First-principles data

Sb<sub>3</sub>AsO<sub>6</sub> (space group #198)
functional: HSE06
calculated E<sub>g</sub> (direct): 4.95 eV
bandgap calculated with spin–orbit coupling (SOC): 4.79 eV
mass density: 3.34 g/cm³
formation energy ΔE<sub>cp</sub> relative to the most competing phases: 60 meV atom⁻¹

GaGeNbO<sub>6</sub> (space group #113)
functional: HSE06
average volume per atom: 10.3 A^3/atom

Be<sub>2</sub>GeO<sub>4</sub> (space group #148), temperature: 300
functional: Boltzmann equation in PET-MAD, on a structure that the potential relaxed and DFT didn't
average κ<sub>L</sub> at 300 K (MLIP, BTE): 30.50 W/m·K
largest eigenvalue of the κ<sub>l</sub> tensor at 300 K (MLIP + BTE): 39.77 W/m·K
lowest directional lattice thermal conductivity at 300 K from the Boltzmann transport equation with a machine-learning interatomic potential: 25.86 W/m·K
anisotropy factor κ<sub>lat</sub>(max)/κ<sub>lat</sub>(min) at T = 300 K from the BTE with MLIP force constants: 1.54
directionally averaged lattice thermal conductivity κ<sub>L</sub> of the isotopically pure crystal at 300 K from the phonon BTE with an ML potential: 32.05 W/m·K
mean relative phonon linewidth at 300 K (BTE, machine-learning potential): 0.40 %

MnAlF5 (space group Cmcm)
functional: r²SCAN+U
bulk modulus: 96 GPa

Li<sub>2</sub>Bi<sub>2</sub>Nb<sub>2</sub>O<sub>9</sub> (space group #165)
functional: r²SCAN with the gap of HSE06, with independent particles
imaginary part of the film's refractive index at 365 nm: 0.00
Re(ñ) of the film at 365 nm: 2.31

BePt<sub>4</sub>S<sub>5</sub> (space group #119), temperature: 300
functional: r2SCAN
r2SCAN BTE lattice thermal conductivity along c at 300 K: 24.19 W/m·K

MnGeN<sub>2</sub> (space group #33)
functional: r2SCAN
calculated E<sub>g</sub> (direct): 2.00 eV

β-Lu<sub>2</sub>Si<sub>2</sub>O<sub>7</sub>
functional: r2SCAN
average volume per atom: 12.5 A^3/atom
expt.: volume = 12.51 Å³/atom (293 K, diffraction)

Cs<sub>3</sub>MoO<sub>4</sub> (space group #62)
functional: r²SCAN+U
remark: the magnetic order is undecided
maximum on-site magnetic moment: 0.41 μ_B
spontaneous magnetization: 0.06 T
energy of the lowest non-ferromagnetic order relative to the ferromagnetic state: 0.0 meV per magnetic atom

KCu2Se2 (space group I4/mmm)
functional: r²SCAN+rVV10
modulus of elasticity in shear: 17 GPa
tensile modulus: 46 GPa

ordered Sn<sub>3</sub>As<sub>3.5</sub>P<sub>0.5</sub> (space group #5)
functional: r²SCAN+rVV10
mass density: 5.53 g/cm³
formation energy ΔE<sub>cp</sub> relative to the most competing phases: 26 meV atom⁻¹
cohesive energy per atom: 3.33 eV/atom

(02-21)-oriented CaYTa<sub>2</sub>O<sub>3</sub>N<sub>3</sub> surface (space group #146)
functional: r2SCAN
specific surface energy: 1.46 J/m^2

CsNiO2 (space group Cmce)
functional: r²SCAN+U
magnetic moment per atom: 0.00 μB per atom

V<sub>3</sub>Cr<sub>3</sub>Al<sub>2</sub> (space group #230)
functional: r²SCAN, quasi-harmonic to first order
α<sub>V</sub>/3 at 300 K (r2SCAN): 10.7 ppm/°C
mean linear CTE (300–1000 K, r2SCAN): 11.6 ppm/°C
Grüneisen γ (300 K, r²SCAN): 1.15
α<sub>V</sub> B<sub>T</sub> (300 K, r²SCAN): 3.17 MPa/K

Hf<sub>2</sub>As<sub>3</sub> (space group #129)
functional: r2SCAN
bulk modulus: 90 GPa

MgI2 (space group P42/mnm)
functional: HSE06
average volume per atom: 35.3 A^3/atom
expt.: MgI2 (P-3m1): volume = 34.18 Å³/atom (150 K, diffraction)